PBE+D3(BJ) predicts that Zn substituting for Ga in InGaS2 [P-6m2] (1 in 8) has a cell parameter a of 3.748 Å, a c lattice constant of 15.43 Å and a relative change in mean atomic volume of -1.118 %.
PBE predicts that trigonal NbRu₃Al₂ [P-3m1, no. 164] has a cell parameter a of 4.344 Å, a c lattice constant of 5.279 Å, a density ρ of 8.665 g/cm^3, a mean nearest-neighbour distance of 2.621 Å and a smallest interatomic separation of 2.611 Å.
r²SCAN gives hafnium on the niobium site (site 1 of 2) in monoclinic Ta₂Nb₂AsP₃ [Cm, no. 8] (16.7% Hf) a cell parameter a of 12.05 Å, a b-axis lattice constant of 3.367 Å, a c lattice constant of 6.738 Å, a mean distance between the dopant and its 6 nearest neighbours of 2.594 Å and a relative change in mean atomic volume of 0.966 %.
PBE gives orthorhombic zirconium oxide (ZrO₂) [Pca2₁, no. 29] a cell parameter a of 5.324 Å, a b-axis lattice constant of 5.102 Å, a c lattice constant of 5.130 Å, a density ρ of 5.874 g/cm^3, a mean nearest-neighbour distance of 2.077 Å and a smallest interatomic separation of 2.047 Å. Experimentally, it has a = 5.26, b = 5.068, c = 5.077 Å (diffraction, on the paper's own axes). Experimentally, ZrO2 (α, monoclinic, P21/c) has a density of 5.68 g/cm³ (293 K).
r²SCAN gives ScLuAl2O6 [P-3m1] a cell parameter a of 3.292 Å and a c lattice constant of 11.52 Å.
r²SCAN predicts that orthorhombic Ca₂BiNbO₆ [Amm2, no. 38] has a cell parameter a of 7.421 Å, a b-axis lattice constant of 5.958 Å and a c lattice constant of 9.503 Å.
PBEsol predicts that antimony on the tin site (site 1 of 2) in monoclinic Sn₂HfGeN₄ [Cm, no. 8] (25% Sb) has a cell parameter a of 9.368 Å, a b-axis lattice constant of 5.792 Å, a c lattice constant of 5.252 Å, a mean distance between the dopant and its 3 nearest neighbours of 2.178 Å and a relative change in mean atomic volume of -1.147 %.
r2SCAN+D3(BJ) predicts that S substituting for I (site 2 of 2) in β-BiI [C2/m] (1 in 12) has a cell parameter a of 14.63 Å, a b-axis lattice constant of 4.347 Å, a c lattice constant of 10.66 Å, a mean distance between the dopant and its 2 nearest neighbours of 2.601 Å and a relative change in mean atomic volume of -2.674 %.
PBE+D3(BJ) gives monoclinic Bi₂InSbTe₆ [Cm, no. 8] a cell parameter a of 20.11 Å, a b-axis lattice constant of 4.337 Å, a c lattice constant of 7.480 Å, a density ρ of 7.290 g/cm^3, a mean nearest-neighbour distance of 3.015 Å and a lattice angle β of the conventional cell of 97.32 °.
PBE gives MgCdZn4O6 [Cm] a cell parameter a of 5.791 Å, a b-axis lattice constant of 10.03 Å, a c lattice constant of 5.364 Å, a density ρ of 5.268 g/cm^3, a mean nearest-neighbour distance of 2.012 Å and a lattice angle β of the conventional cell of 90.09 °.
PBE predicts that Ni substituting for Al in AlCu [P4/mmm] (1 in 16) has a cell parameter a of 2.870 Å, a c lattice constant of 3.218 Å, a mean distance between the dopant and its 12 nearest neighbours of 2.653 Å and a relative change in mean atomic volume of -2.097 %.
PBEsol predicts that nitrogen on the oxygen site in α-quartz silicon dioxide [P3₂21, no. 154] (5.56% N) has a cell parameter a of 4.961 Å, a c lattice constant of 5.460 Å, a mean distance between the dopant and its 2 nearest neighbours of 1.707 Å and a relative change in mean atomic volume of 0.715 %.
PBE predicts that M'-YTaO4 [P2/c] has a cell parameter a of 5.147 Å, a b-axis lattice constant of 5.534 Å, a c lattice constant of 5.333 Å, a density ρ of 7.346 g/cm^3, a mean nearest-neighbour distance of 1.990 Å and a lattice angle β of the conventional cell of 96.52 °. As measured, it has a = 5.11, c = 5.292 Å (XRD, on the paper's own axes). As measured, YTaO4 (M' monoclinic, P2/c) has a density of 7.55 g/cm³ (lightly doped phosphor).
PBE predicts that chromium on the tungsten site in cubic HfZrW₄ [F-43m, no. 216] (1 in 16) has a cell parameter a of 7.608 Å, a mean distance between the dopant and its 6 nearest neighbours of 2.638 Å and a relative change in mean atomic volume of -1.180 %.
r²SCAN predicts that antimony on the magnesium site (next to 3 S and 1 Se) in rhombohedral Mg₂SSe [R3m, no. 160] (1 in 14) has a cell parameter a of 4.139 Å, a c lattice constant of 20.16 Å, a mean distance between the dopant and its 4 nearest neighbours of 2.828 Å and a relative change in mean atomic volume of 2.412 %.
PBEsol predicts that Na2SrV4O12 [P4/nbm] has a cell parameter a of 10.55 Å, a c lattice constant of 4.993 Å, a density ρ of 3.161 g/cm^3, a mean nearest-neighbour distance of 1.810 Å and a mean Sr–neighbor distance (8 nearest neighbors) of 2.554 Å. In the lab, Na2SrV4O12 (P4/nbm) shows a = 10.634, c = 4.962 Å (powder diffraction).
r2SCAN+rVV10 gives monoclinic WMoTe₄ [Cm, no. 8] a cell parameter a of 14.40 Å, a b-axis lattice constant of 3.545 Å, a c lattice constant of 6.142 Å, a density ρ of 8.454 g/cm^3, a mean nearest-neighbour distance of 2.721 Å and a lattice angle β of the conventional cell of 98.17 °.
LDA gives carbon on the nitrogen site (next to 6 Al) in cubic Al₃InN₄ [Pm-3m, no. 221] (6.25% C) a cell parameter a of 4.228 Å, a mean distance between the dopant and its 6 nearest neighbours of 2.088 Å and a relative change in mean atomic volume of 0.275 %.
rev-vdW-DF2 predicts that rhombohedral germanium monoselenide has a cell parameter a of 3.951 Å, a c lattice constant of 10.21 Å, a density ρ of 5.473 g/cm^3, a mean nearest-neighbour distance of 2.664 Å and an average layer-to-layer distance of 3.402 Å. Experimentally, it has c = 10.01 Å (powder XRD). Experimentally, GeSe (orthorhombic, Pnma) has a density of 5.52 g/cm³.
PBE+D3(BJ) gives bismuth on the tellurium site in tetradymite-type Sb₂SeTe₂ (1 in 14) a cell parameter a of 4.178 Å, a c lattice constant of 29.41 Å, a mean distance between the dopant and its 3 nearest neighbours of 3.014 Å and a relative change in mean atomic volume of -0.023 %.
PBEsol gives hexagonal TaMoN₂ [P-6, no. 174] a cell parameter a of 5.149 Å, a c lattice constant of 5.734 Å, a density ρ of 11.54 g/cm^3, a mean nearest-neighbour distance of 2.053 Å and a mean Mo–neighbor distance (3 nearest neighbors) of 2.050 Å.
PBEsol gives tetragonal PtAu [P4/mmm, no. 123] a cell parameter a of 2.801 Å, a c lattice constant of 12.22 Å, a density ρ of 20.36 g/cm^3, a mean nearest-neighbour distance of 2.780 Å and a mean Au–neighbor distance (12 nearest neighbors) of 2.863 Å.
PBEsol predicts that Au substituting for Ni (site 2 of 3) in Ni3Al5 [P4/mmm] (8.33% Au) has a cell parameter a of 3.825 Å, a c lattice constant of 7.117 Å, a mean distance between the dopant and its 12 nearest neighbours of 2.785 Å and a relative change in mean atomic volume of 2.277 %.
PBEsol gives triclinic In₃GaP₄ [P1, no. 1] a cell parameter a of 4.075 Å, a b-axis lattice constant of 7.063 Å and a c lattice constant of 7.068 Å.